DFT results

compound; space group; case; functional; average volume per atom [Å³ per atom]; experiment
coloradoite (mercuric telluride); -; at a pressure of 1 GPa; SCAN; 33.3; HgTe (F-43m) at ambient pressure: volume = 33.50 Å³/atom (diffraction)
VWSiGe3; Amm2, orthorhombic; -; LAK; 14.6; -
ZrCdRb2O4; I-4, tetragonal; -; PBEsol; 19.7; -
NiAgRuTa; Pmmm, orthorhombic; -; PBEsol; 14.2; -
BiAu3Na2KSb; R3m, rhombohedral; -; SOGGA; 25.4; -
Zr2ZnN; R-3m, rhombohedral; -; PBEsol; 15.7; -
GaMoHf; I4mm, tetragonal; -; r2SCAN; 17.2; -
Sr2TeI2; R-3m; -; r2SCAN+rVV10; 41.9; -
ordered HgSe0.5S0.25Te0.25; Pm, monoclinic; -; Stillinger-Weber (force field); 28.6; -
BiAg2NaBr6; R3, rhombohedral; -; LDA; 27.8; -
WMnSrBaO6; F-43m, cubic; -; HSE06; 13.4; -
HfTaGaC; P-3m1; -1% biaxial strain in the (11-20) plane; PET-MAD-S 1.6 (machine-learned potential); 15.0; -
Al5P3Sb2; R3m; -4.5% biaxial strain in the (10-10) plane; PBEsol; 22.4; -
Zn3Au; Pm-3m, cubic; -; r2SCAN+rVV10; 14.6; Zn3Au (Pm-3n): volume = 15.43 Å³/atom (diffraction)
ordered Mg0.5Cd0.5Pd; Fm-3m, cubic; -; PET-OMat-S (machine-learned potential); 17.0; -
rutile tungsten dioxide; -; -; WC; 11.0; WO2 (P21/c): volume = 11.09 Å³/atom (diffraction)
Au2AgPd9; P-3m1, trigonal; -; HSE06; 15.5; -
Cs3SO4Br; P-43m, cubic; -; vdW-DF2; 29.9; -
C54 Al2Ru; -; biaxially strained by +1% in the (100) plane; LDA; 13.6; -
Bi3Y3La3Te2Se; Cm, monoclinic; -; r2SCAN; 32.0; -
RhB (rhodium monoboride); I41md, tetragonal; -; HSE06; 10.1; -
PtIrPr; Imma, orthorhombic; -3% [100] uniaxial strain; MACE-MPA-0 (machine-learned potential); 19.5; -
Cu2Pt3Ba; P6/mmm, hexagonal; -; PBEsol; 17.6; -
MgCu2Zn3; P6/mmm; -; PET-OMAD-S (machine-learned potential); 14.6; -
CaBa2SeO6; Fm-3m, cubic; -; PBEsol; 13.6; -
InZn3Ca; I4mm, tetragonal; -; r2SCAN; 20.6; -
InNb2; I4/mmm, tetragonal; -; r2SCAN; 19.4; -
ZrCu2STe2; C2/m, monoclinic; -; r2SCAN; 23.6; -
MnAl (manganese aluminum); Pm-3m, cubic; biaxially strained by +0.8% in the (110) plane; r2SCAN; 14.2; -
ordered Mg0.5Zn0.5Zr; P4/mmm, tetragonal; -; MS2; 19.7; -
AuCs2H; R-3m, rhombohedral; -; WC; 36.2; -
KCsSbH; P3m1, trigonal; -; HSE06; 39.6; -